tetragonal InBP2 in P-4m2 was studied in DFT (PBE) (remark: without LO-TO splitting), where its highest zone-center phonon frequency equals 627 cm⁻¹.

Within DFT (PBE), cubic GeSiO4 in F-43m is found to have a volume of 19.1 Å³ per atom.

Ag3Au3GaSb in R3m was studied in DFT (LDA), where its density of states within about 0.2 eV of the Fermi level equals 0.278 states/eV per atom.

Within DFT (PBEsol), monoclinic Pd2Ni2GeSi3 in Pm (+1% biaxial strain in the (001) plane, other dimensions held) is found to have a density of states within about 0.2 eV of the Fermi level of 0.327 states/eV per atom, an energy relative to the unstrained cell of 3.118 meV/atom and a mean in-plane stress, positive in tension of 3.676 GPa.

A nanosheet of SnSiSSe3 was studied in hybrid DFT (HSE06), where its computed band gap equals 0.66 eV.

Within DFT (PBEsol), orthorhombic InAlPSb in Pmm2 (+1.5% uniaxial strain along [100]) is found to have a longest distance from Al to its first shell of neighbours of 2.635 Å and a mean transverse strain of -0.415 %.

Within DFT (PBEsol), hexagonal ZrSiC2 in P63mc is found to have a mean electron effective mass of 0.21 electron masses.

Within DFT (PBEsol), tetragonal LiLaZn4Ge4 in P4mm is found to have a lattice constant a of 4.229 Å, a lattice constant c of 10.50 Å, a density of 6.169 g/cm³ and a mean distance to the nearest neighbour of 2.604 Å.

Within optB88-vdW, tetragonal Li2PbNAs in P4/mmm is found to have a volume of 17.1 Å³ per atom.

Within DFT (PBE), BaSrZrTiO6 in Pmmm (-2.4% uniaxial strain along [010], other dimensions held) (remark: doubtful) is found to have a hole mass (harmonic mean over directions) of 1.292 m_e.

Within DFT (PBE), rock-salt NbC in Fm-3m (+0.75% biaxial strain in the (001) plane) is found to have a volume of 11.3 Å³ per atom. Experiment gives unstrained NbC (Fm-3m) a volume of 11.16 Å³/atom (diffraction).

Na2H2OTe in Pm (-3% uniaxial strain along [010], other dimensions held) was studied in DFT (PBEsol), where its mean distance to the nearest neighbour equals 1.655 Å, its shortest distance from Na to its first shell of neighbours equals 2.294 Å and its longest distance from Na to its first shell of neighbours equals 2.637 Å.

Ti2IrNiSi4 in Pm was studied in DFT (PBEsol), where its density of states within about 0.2 eV of the Fermi level equals 0.469 states/eV per atom.

Within DFT (PBEsol), orthorhombic Ge2Si in Imm2 (remark: doubtful) is found to have a mean electron effective mass of 0.26 electron masses.

Within DFT (PBE), hexagonal BaSrGe2S6 in P-6m2 is found to have a density of 3.964 g/cm³, a mean distance to the nearest neighbour of 2.607 Å, a lattice constant a of 6.737 Å, a lattice constant c of 5.995 Å and a mean distance from the Ge site to its 6 nearest neighbours of 2.417 Å.

Within DFT (r2SCAN), monoclinic HfTaPd2Si4 in Pm (-1% biaxial strain in the (100) plane) is found to have a lattice constant a of 4.909 Å, a lattice constant b of 3.565 Å, a lattice constant c of 7.170 Å, a density of 9.063 g/cm³, a mean distance to the nearest neighbour of 2.514 Å and a shortest distance from Pd to its first shell of neighbours of 2.500 Å.

Within PBE+U, orthorhombic KScNiF6 in Imma is found to have a volume of 16.8 Å³ per atom.

Within PET-OMAD-S (machine-learned potential), trigonal Hf3TiAl2C2 in P-3m1 (+0.75% biaxial strain in the (0001) plane) is found to have an energy relative to the unstrained cell of 1.534 meV/atom and a mean in-plane stress, positive in tension of 2.073 GPa.

Within LAK, TiMo6Al in Pm-3 (+3% uniaxial strain along [111]) is found to have a density of states within about 0.2 eV of the Fermi level of 0.689 states/eV per atom.

double perovskite LiSr2ReO6 in Fm-3m was studied in PET-OMAD-S (machine-learned potential), where its volume equals 11.9 Å³ per atom.

Within DFT (PBEsol), trigonal ZrTaWC3 in P-3m1 is found to have a density of states within about 0.4 eV of the Fermi level of 0.326 states/eV per atom.

PbHgO2 in Pmma (on the lattice of PbCdO2) was studied in vdW-DF-cx (remark: doubtful: it relaxed to a cell whose proportions differ from the given one's by over 8%), where its density of states within about 0.2 eV of the Fermi level equals 0.178 states/eV per atom.

Within DFT (PBE), trigonal MgZnSSe in P3m1 (+2% biaxial strain in the (0001) plane) is found to have a strain normal to the (0001) plane of -1.361 %.

Within DFT (PBEsol), WTi3O8 in P2/m (+0.75% shear strain between [010] and [001]) (remark: doubtful) is found to have a density of states within about 0.4 eV of the Fermi level of 0.401 states/eV per atom.

NbWS4 in P-6m2 (on the lattice of NbWSe4) was studied in rVV10, where its density of states within about 0.2 eV of the Fermi level equals 0.521 states/eV per atom.

orthorhombic Pb3ZrTi2O9 in Cmmm (at 2.5 GPa) was studied in hybrid DFT (HSE06), where its computed band gap equals 3.26 eV.

CuGaSeTe in Cc was studied in MACE-MPA-0 (machine-learned potential), where its volume equals 25.4 Å³ per atom.

tetragonal Ni2MnIn in P42/mmc was studied in DFT (PBE), where its density of states within about 0.4 eV of the Fermi level equals 0.682 states/eV per atom, its spin polarisation near the Fermi level equals -29.19 % and its largest spin moment on one atom equals 3.702 μB. When Ni2MnIn (Fm-3m) is measured, the ordered moment is 3.7 μB (for Mn, 15 K, XMCD).

rhombohedral InAlSeTe2 in R3m was studied in rVV10, where its density equals 5.519 g/cm³, its mean distance to the nearest neighbour equals 2.838 Å, its lattice constant a equals 4.086 Å, its lattice constant c equals 29.72 Å and its mean distance from the Al site to its 6 nearest neighbours equals 2.818 Å.

BaMoP2O8 in C2/m was studied in PBEsol+U, where its net magnetic moment equals 0.17 μB per atom.

trigonal Fe2Rh3In in P-3m1 (+1% biaxial strain in the (11-20) plane, other dimensions held) was studied in DFT (PBEsol), where its mean distance to the nearest neighbour equals 2.589 Å, its shortest distance from Rh to its first shell of neighbours equals 2.553 Å and its longest distance from Rh to its first shell of neighbours equals 3.242 Å.

cubic CsCr2O6 in Fd-3m (on the lattice of CsMo2O6) was studied in DFT (PBE), where its computed band gap equals 0.00 eV.